Computed values

| crystal | symmetry | system | functional | result | measured |
|---|---|---|---|---|---|
| rhombohedral Ta₂Nb₃C₅ | R3̄m | (0001) in-plane biaxial strain of +0.5% | LDA | D(E) averaged from about 0.2 eV below to about 0.2 eV above EF 0.377 states/eV per atom | - |
| orthorhombic Hf₂SiGe | Pmmm | - | vdW-DF-cx | D(E) averaged from about 0.2 eV below to about 0.2 eV above EF 0.433 states/eV per atom | - |
| Hf2Si3C3Sn2 | R3m | - | r2SCAN | D(E) averaged from about 0.2 eV below to about 0.2 eV above EF 0.281 states/eV per atom | - |
| B33 ZrNi | - | - | r2SCAN | D(E) averaged from about 0.2 eV below to about 0.2 eV above EF 0.563 states/eV per atom; average Fermi velocity 3.549 10⁵ m/s; melting point 1529 K | melting point = 1533 K (quoted from the Ni-Zr phase diagram) |